DFT results

Formula  Symmetry  System  Method  Result  experiment
Ti4VC4  C2/m, monoclinic  -  r²SCAN  energy above competing phases 38 meV/atom; states at Fermi level 0.33 per eV per atom  -
K8Bi3Ta5O24  R3m, rhombohedral  start: r²SCAN, carriers: electrons  G₀W₀@r²SCAN  electron mass by G0W0, in the lightest direction 0.29 mₑ; electron mass by G0W0, in the heaviest direction 0.30 mₑ; assured density-of-states mass of the electrons by G0W0 0.46 mₑ; complexity factor of the electrons by G0W0 1.9; assured complexity factor of the electrons by G0W0 1.9  -
RbBaBi  Pnma  temperature: 300  Boltzmann equation in PET-MAD, on a structure that the potential relaxed and DFT didn't  mean lattice thermal conductivity at 300 K by the Boltzmann equation in a learned potential 0.70 W/(m K); lattice thermal conductivity in its best direction at 300 K by the Boltzmann equation in a learned potential 0.80 W/(m K); lattice thermal conductivity in its worst direction at 300 K by the Boltzmann equation in a learned potential 0.56 W/(m K); ratio of the best direction's lattice thermal conductivity to the worst's at 300 K by the Boltzmann equation in a learned potential 1.43; mean lattice thermal conductivity with one isotope of each element at 300 K by the Boltzmann equation in a learned potential 0.70 W/(m K); mean width of the phonons, as a share of their frequency, at 300 K by the Boltzmann equation in a learned potential 1.99 %  -
Ir3Bi2SeS  R3m, rhombohedral  -  r²SCAN  magnetic moment 0.0 μB/atom  -
Hg2PoSe  Cmmm  -  r²SCAN+rVV10  volume 35 Å³/atom  -
Na2CN2  C2/m, monoclinic  -  r²SCAN  static dielectric constant 6  -
Cs2HgGe  Cmcm, orthorhombic  -  r²SCAN+rVV10  volume 40 Å³/atom  -
Co3Ge2As  P-62m, hexagonal  -  r²SCAN  bulk modulus 163 GPa  -
Mg2AgB3  Cmcm, orthorhombic  -  r²SCAN  plasma energy in r2SCAN 5.45 eV; resistivity at 300 K of a square wire 8 nm wide in r2SCAN 19.9 μΩ cm; phonon-limited resistivity at 77 K by Ziman's formula in r2SCAN 0.78 μΩ cm; Drude lifetime of the electrons at 300 K in r2SCAN 16.8 fs; rise of the phonon-limited resistivity with temperature at 300 K 0.512 % per K; ratio of the highest to the lowest resistivity by direction in r2SCAN 2.11  -
ilmenite-type MgGeO3  R-3  -  r²SCAN  computed band gap 4.9 eV  MgGeO3 (Pbca): optical gap 5.68 eV (polycrystal, 295 K, diffuse reflectance)
Ho2Al (112) surface  Pnma, orthorhombic  -  r²SCAN  surface energy 1.3 J/m2  -
Rb2GaAlSn4  P21, monoclinic  -  r²SCAN  bulk modulus 36 GPa  -
Ga2Al4S9  Cmc21, orthorhombic  -  r²SCAN  density 2.10 g/cm³; energy above competing phases 20 meV/atom; cohesive energy 4.19 eV/atom  -
La2RuIrB2  P21, monoclinic  -  GGA-PBEsol  density 8.83 g/cm³; energy above competing phases 85 meV/atom; states at Fermi level 0.50 per eV per atom  -
HfAl3C3  P63/mmc, hexagonal  -  r²SCAN  shear modulus 156 GPa; Young's modulus 371 GPa  -
SnGe4Te5  R3m, rhombohedral  temperature: 600, bands: hse06, carriers: holes, doping: 19  strained cells' levels (r²SCAN, without spin-orbit coupling)  holes' deformation potential 4.1 eV  -